crystal; space group; case; experiment; theory; remark; result
ThAu2; P6/mmm; at 3 GPa; -; r2SCAN; without LO-TO splitting; top zone-centre optical mode 149 cm⁻¹
AlGaPSb; I2_12_12_1; +5.4% shear strain between [100] and [001]; -; PBE0@PBE; -; calculated smallest direct gap 1.506 eV
FNPbSr; R3m; -; -; SevenNet-0 (machine-learned potential); "doubtful: it relaxed to a cell whose proportions differ from the given one's by over 8%; without LO-TO splitting"; top zone-centre optical mode 461 cm⁻¹
AsBIn2Sb2; Pm; -; -; PBE; -; average nearest-neighbor distance at the 4-coordinate B site 2.374 Å
In3N7Sc4; C2/m; -1% uniaxial strain along [010]; -; PBE; -; static dielectric constant 49.3
ordered PtGe0.5Si0.5; Pmn2_1; +0.5% biaxial strain in the (010) plane; -; PBEsol; -; "length of lattice vector a 3.645 Å; unit-cell edge length b 5.678 Å; unit cell dimension c 6.029 Å; volumetric mass density 13.06 g/cm3; ⟨dNN⟩ 2.457 Å; shortest Pt nearest-neighbour distance 2.420 Å"
cubic lead zirconium oxide; Pm-3m; at 2 GPa; PbZrO3 (Pbam) at ambient pressure: volume = 14.25 Å³/atom (300 K, diffraction); PBEsol; -; V/N 14.1 Å^3/atom
O2SeSrV; P4/mmm; on the lattice of SrNbO2Se; -; LDA; -; N(E) within ~0.2 eV of EF 0.521 states/eV per atom
Ir2Mn5Mo; Amm2; +1.6% biaxial strain in the (010) plane; -; PBEsol; -; "longest Mn bond length in the first coordination shell 2.814 Å; out-of-plane strain normal to (010) -1.048 %"
ZrIr4Zn; F-43m; -; -; r2SCAN; -; N(E) within ~0.2 eV of EF 0.732 states/eV per atom
GdHgMgPt; F-43m; at 3 GPa; -; r2SCAN; -; magnetic moment per atom 1.82 μB/atom
CrNaSe2; C2/m; at 2 GPa; -; HSE06; not the ground state; calculated band gap 1.35 eV